Calculated properties

cubic BaTiO3 (Pm-3m) by MACE-MPA-0 (machine-learned potential) → energy of formation -3.22 eV/atom; vs experimental value: BaTiO3 (P4mm): formation enthalpy = -1660 kJ/mol (298 K, Barin's thermochemical tables)
Ti₄AuAsO₂ (P6̄m2, no. 187) by PBEsol → energy of formation -1.58 eV/atom
Sr4In2Ag6Sn3Ge5 (Fmm2) by HSE06 → energy of formation -0.33 eV/atom
Fe₂N (Pbcn, no. 60) by SCAN (remark: doubtful: it includes the strain energy of another functional's geometry) → energy of formation 0.04 eV/atom; vs experimental value: formation enthalpy = -3.8 kJ/mol (orthorhombic, 298 K)
V₂Mo₂O₇ (C2/m, no. 12) by r2SCAN → energy of formation -2.23 eV/atom
La₂NBi (P4/nmm, no. 129) by r2SCAN → energy of formation -1.53 eV/atom
TiV3Co4Ge4 (Pm) by LDA (remark: doubtful: it includes the strain energy of another functional's geometry) → energy of formation -0.44 eV/atom
K₆O₂ClBr (Cmmm, no. 65) by r2SCAN → energy of formation -1.57 eV/atom
Sr₂VO₃ (C2/m, no. 12) by rMS-RPBEl (remark: doubtful: it includes the strain energy of another functional's geometry) → energy of formation -2.19 eV/atom
SnZnSSe (P2/m, no. 10) by MS-B86bl → energy of formation -0.28 eV/atom
TeO₂Cl₂ (Fdd2, no. 43) by rev-vdW-DF2 → energy of formation -0.45 eV/atom
In₄SiO₈ (C2/m, no. 12) by LDA (remark: doubtful: it includes the strain energy of another functional's geometry) → energy of formation -2.00 eV/atom
KRuO₃ (P2₁/c, no. 14) by r2SCAN (remark: doubtful: it includes the strain energy of another functional's geometry) → energy of formation -1.38 eV/atom
ZnAl2GeO6 (P4/mmm) by r2SCAN → energy of formation -1.03 eV/atom
Al₄SnSiSe₂ (I4̄, no. 82) by r2SCAN → energy of formation -0.32 eV/atom
SrZnBiH (P3m1, no. 156) by PBEsol → energy of formation -0.53 eV/atom